Simulation summary

Task: estimate the PBEsol result for InZrHf (I4mm) (remark: without LO-TO splitting).
Answer: highest optical phonon frequency at Γ 170 cm⁻¹

Q: What does r2SCAN give for GaAl4As5 (I-4m2)?
A: The unit-cell edge length a is 4.015 Å, the lattice parameter c is 28.36 Å, the D_calc is 4.011 g/cc and the mean nearest-neighbour (NN) spacing is 2.457 Å.

Task: estimate the r2SCAN result for CoFeWSi (F-43m) (on the lattice of NbFeCoSi).
Answer: min. optical phonon freq. at Γ (imag. as negative) 185.8 cm⁻¹

Q: What does TASK give for CaSeO₄ (I-4)?
A: The conduction-band effective mass is 1.71 m_0.

Q: What does LDA give for Ca3CdF4Cl4 (Pm)?
A: The conduction-band effective mass is 0.60 m_0.

Q: What does PBE0 give for Rb2ZnGeTe4 (I-42m)?
A: The volume is 35.0 Å3/atom.

Q: What does r2SCAN give for Zn₄CuAg (P4/mmm)?
A: The volume is 16.6 Å3/atom.

Q: What does LDA give for Ga₃B₂P₅ (Imm2) (on the lattice of Ga3B2As5)?
A: The calculated energy gap is 0.86 eV.

Q: What does r2SCAN give for ordered Zr₀.₂₅Ti₀.₇₅Si₀.₅Ge₀.₅ (Pm)?
A: The electron-phonon resistivity at 300 K is 23.6 uOhm cm.

Task: estimate the HSE06 result for ZnIn2Te4 (I-4).
Answer: calculated Eg (direct) 1.693 eV
Experiment gives it a smallest direct gap of 1.87 eV (reflectivity).

Q: What does GW (G0W0@PBEsol) give for tetragonal scheelite VBiO₄ (+1% biaxial strain in the (001) plane)?
A: The calculated Eg (direct) is 3.605 eV.

Task: estimate the PBEsol result for L21 AlCo₂Nb (+1.6% biaxial strain in the (001) plane).
Answer: DOS near EF (about ±0.2 eV) 0.360 states/eV per atom, mean magnitude of the group velocity on the Fermi surface 2.986 10⁵ m/s, electron spin polarization in an energy window around EF 50.64 %, largest atomic spin magnetic moment 1.021 Bohr magnetons, total energy per atom referenced to zero strain 6.285 meV per atom and mean in-plane normal stress in the tension-positive convention 4.831 GPa
In experiments on unstrained AlCo2Nb (Fm-3m), the ordered moment is 0.67 μB (for Co).

Task: estimate the PET-MAD-S 1.6 (machine-learned potential) result for AgScSSe (R3m).
Answer: Voigt–Reuss–Hill shear modulus 20.91 GPa, Hill Young's modulus EH 56.67 GPa, elastic stiffness coefficient c11 103.1 GPa, elastic stiffness coefficient c12 42.46 GPa, elastic stiffness coefficient c13 40.39 GPa and elastic stiffness coefficient c33 137.2 GPa

Task: estimate the PBEsol result for MoNbTiSi (P4mm).
Answer: E_f -0.42 eV per atom

Q: What does PBEsol give for VLiBeO₄ (I-4) (+1.5% biaxial strain in the (100) plane)?
A: The min. optical phonon freq. at Γ (imag. as negative) is 213.1 cm⁻¹, the one-third of the trace of the high-frequency dielectric tensor is 3.511 and the long-wavelength index of refraction (isotropic average) is 1.874.

Task: estimate the PBEsol result for Mo₂W₂ZrC₅ (P3m1).
Answer: E_f -0.19 eV per atom

Q: What does HSE06 give for Be₃CdS₃Se (Pmm2) (+3% uniaxial strain along [100])?
A: The first-shell Cd bond distance (max.) is 2.509 Å and the average Poisson strain is -0.675 %.

Task: estimate the PBEsol result for scheelite-type ScVO4 (I41/a) (+1.5% biaxial strain in the (001) plane, other dimensions held).
Answer: min. optical phonon freq. at Γ (imag. as negative) 171.0 cm⁻¹, one-third of the trace of the high-frequency dielectric tensor 6.100, long-wavelength index of refraction (isotropic average) 2.470 and ne − no -0.175

Task: estimate the r²SCAN+D3(BJ) result for LiRbTeCl₆ (P312) (remark: without LO-TO splitting).
Answer: highest optical phonon frequency at Γ 306 cm⁻¹

Task: estimate the r2SCAN result for Cd3HgS4 (P-43m) (remark: doubtful).
Answer: Tr(κL)/3 at room temperature 3.082 W/m-K and average κL at room temperature (isotopically pure) 3.144 W/m-K

Task: estimate the r²SCAN+rVV10 result for KLaPbF6 (P3) (remark: doubtful).
Answer: orientationally averaged effective hole mass (harmonic average) 2.537 m_0

Task: estimate the MS2 result for CuV (P4/mmm) (remark: doubtful: it relaxed to a cell whose proportions differ from the given one's by over 8%).
Answer: E_f 0.09 eV per atom

Q: What does r2SCAN give for Mg2In3GaO8 (R-3m) (-1.2% biaxial strain in the (11-20) plane)?
A: The unit-cell edge length a is 6.213 Å, the lattice parameter c is 14.93 Å, the D_calc is 5.834 g/cc, the mean nearest-neighbour (NN) spacing is 2.031 Å, the shortest O nearest-neighbour distance is 1.947 Å and the first-shell O bond distance (max.) is 2.175 Å.

Q: What does r2SCAN give for T′-CuLa₂O₄ (I4/mmm)?
A: The unit-cell edge length a is 3.991 Å, the lattice parameter c is 12.62 Å, the D_calc is 6.694 g/cc and the mean nearest-neighbour (NN) spacing is 2.211 Å.
Experimentally, it has a = 3.77, c = 13.25 Å (K2NiF4 type). Experimentally, CuLa2O4 (Cmce) has a density of 7.03 g/cm³ (single crystal, annealed in N2).